Calculated properties

HSE06+D3(BJ) run on trigonal Nb2SnS2Se4 (P3m1, trigonal) finished: cell volume per atom = 20.7 A^3/atom
PET-OMAD-S (machine-learned potential) run on MnNi (P-6m2) (remark: not the ground state) finished: cell volume per atom = 10.2 A^3/atom; vs expt.: MnNi (P4/mmm): volume 11.89 Å³/atom (diffraction)
HSE06 run on rhombohedral AgTaCl6 (R-3, rhombohedral), +1.5% biaxial strain parallel to (0001) finished: lowest zone-centre optic mode frequency (negative when imaginary) = 27.04 cm⁻¹
HSE06+D3 run on Hf2SnS4Se2 (P-3m1), +3.6% shear strain between [0001] and [1-100] finished: calculated min. direct gap = 1.746 eV, total energy per atom referenced to zero strain = 0.406 meV per atom, τ_shear = 0.135 GPa
HSE06 run on monoclinic ordered Ge0.875Si0.125 (Cm, monoclinic) finished: calculated VBM–CBM gap = 0.88 eV
r2SCAN run on FeCu4S4 (I-42m), at 3 GPa (remark: without LO-TO splitting) finished: maximum zone-center phonon frequency (no LO-TO splitting) = 390 cm⁻¹
r2SCAN run on CdPtSn2O6 (Cmmm), -0.75% uniaxial strain along [001] (remark: without LO-TO splitting) finished: maximum zone-center phonon frequency (no LO-TO splitting) = 728 cm⁻¹
PBEsol run on tetragonal Sc2PSe (P4/mmm, tetragonal) finished: bulk elastic modulus = 100 GPa
PET-OMat-S (machine-learned potential) run on Zr4LiZn3 (P4/mmm) finished: bulk elastic modulus = 85 GPa
PBEsol run on Cs2PoBrCl5 (I4mm), +3% biaxial strain in the (100) plane, other dimensions held finished: total energy per atom referenced to zero strain = 4.035 meV per atom, average in-plane normal stress (+ tensile, − compressive) = 0.584 GPa
PBEsol run on gamma-magnesium dihydride (Pbcn, orthorhombic), input symmetry: Pca21, No. 29 (remark: without LO-TO splitting) finished: maximum zone-center phonon frequency (no LO-TO splitting) = 1465 cm⁻¹
PBEsol run on orthorhombic ordered Al0.2Sc0.4In0.4N (Imm2, orthorhombic) (remark: without LO-TO splitting) finished: maximum zone-center phonon frequency (no LO-TO splitting) = 653 cm⁻¹
PBEsol run on orthorhombic Nb8Sn (Fmmm, orthorhombic) finished: calculated VBM–CBM gap = 0.00 eV
MS1 run on Hf3ZrGe4Sb4 (I4mm) finished: density of electronic states g(E) within roughly 0.4 eV on either side of the Fermi level = 0.336 states/eV per atom
r2SCAN run on tetragonal CsAgCdTe2 (I-4m2, tetragonal) finished: cell volume per atom = 34.4 A^3/atom
HSE06+D3 run on monoclinic ScBrI2 (C2/m, monoclinic), at 6 GPa finished: cell parameter a = 11.89 Å, cell length b = 5.553 Å, lattice constant c = 7.552 Å, D_calc = 5.380 g cm⁻³, mean NN distance = 2.691 Å, shortest center-to-vertex distance in the Sc coordination polyhedron = 2.596 Å